First-principles data

HSE06 hybrid DFT gives a neutral Y-site vacancy (site 1 of 2) in monoclinic sodium yttrium oxide (NaYO2) (C2/c) (32-atom cell, from the pure elements) (remark: doubtful: it includes the strain energy of another functional's geometry) an E_form of 14.34 eV.

HSEsol gives a thin (100)-oriented layer of Sc2Se (about 7 Å thick) (remark: doubtful: this k-mesh is coarse for a metal) an electron work function of 3.51 eV.

PBEsol+U gives a neutral Cd-site vacancy in rhombohedral Cm3CdO4 (R-3m) (32-atom cell) (remark: doubtful) a DOS near EF (about ±0.4 eV) of 0.274 states/eV per atom and a spin polarisation in the vicinity of the Fermi level of -1.86 %.

HSE06 hybrid DFT gives tetragonal YTaGe (I4/mmm) a DOS near EF (about ±0.4 eV) of 0.670 states/eV per atom.

DFT-LDA gives a neutral Zn-site vacancy in rhombohedral Cs4ZnAs2 (R-3m) (28-atom cell) a theoretical max. energy gap near EF of 0.530 eV and a theoretical energy of the lowest unoccupied state relative to the highest occupied state of 0.031 eV.

r2SCAN meta-GGA gives the (001) surface of Ti2Cr2C3 (C2/m) (9.6 Å film) (remark: doubtful) a mean NN distance of 1.981 Å and a slab thickness between the outermost nuclei of 8.119 Å.

DFT-LDA predicts that a freestanding sheet of tetragonal H4NBr (1 layer) has a cleaving energy of 0.46 J/m2.

r2SCAN meta-GGA gives a neutral Ge vacancy in SnGe2N4 (Fd-3m) (28-atom cell, from the pure elements) an E_form of 7.78 eV.

BEEF-vdW gives the (11-20) surface of RbLuO2 (P63/mmc) (5.1 Å film) an electron affinity (EA) of 2.01 eV.

GGA-PBEsol predicts that rhombohedral MgZnSeTe (R3m) has a bulk modulus B0 of 48 GPa.

r2SCAN meta-GGA gives L21 Rh2CuSn a DOS near EF (about ±0.2 eV) of 0.376 states/eV per atom and a Fermi-surface average of vF of 5.396 10⁵ m/s.

Experiment gives undoped AgIn5Te8 (P-42m) a band gap of 1.11 eV (optical). AM05 gives I replacing Te (next to 1 Ag and 2 In) in tetragonal AgIn5Te8 (P-42m) (1 in 16) a theoretical max. energy gap near EF of 0.240 eV and a theoretical energy of the lowest unoccupied state relative to the highest occupied state of 0.000 eV.